LiBiF4 (I41/a): calculated and measured properties

Lattice constant a
- calculated, HSE: 5.288 Å
- experiment: 5.301 Å (diffraction)

Volume
- calculated, r²SCAN+U: 12.98 Å³/atom
- calculated, r²SCAN+rVV10: 12.8 Å³/atom
- calculated, r²SCAN+D3(BJ)-ATM: 12.86 Å³/atom
- calculated, r²SCAN+D4: 12.87 Å³/atom
- calculated, r²SCAN: 12.98 Å³/atom
- calculated, MACE-MPA-0 (machine-learned potential): 13.59 Å³/atom
- calculated, GGA-PBEsol: 13.02 Å³/atom
- calculated, HSE: 13.11 Å³/atom
- calculated, GGA-PBE: 13.55 Å³/atom
- calculated, SevenNet-0 (machine-learned potential): 13.56 Å³/atom
- calculated, PBE0: 13.09 Å³/atom
- experiment: 13.25 Å³/atom (diffraction)

Lattice constant c
- calculated, HSE: 11.25 Å
- experiment: 11.319 Å (diffraction)
- experiment: 11.26 Å (scheelite)